DFT results

With r²SCAN, we obtain for ErZr₂Sn (Cmcm, No. 63) (remark: 4f moments left out) a magnetic moment of 0.00 μ_B/atom.
With r²SCAN, we obtain for GdPd3 (Pm-3m) (remark: the magnetic order is undecided) a magnetic moment of 1.78 μ_B/atom. Experimentally, GdPd3 (Pm-3m) has a saturation moment per atom of 1.75 μB (cubic AuCu3 type, 1.8 K, isothermal magnetisation).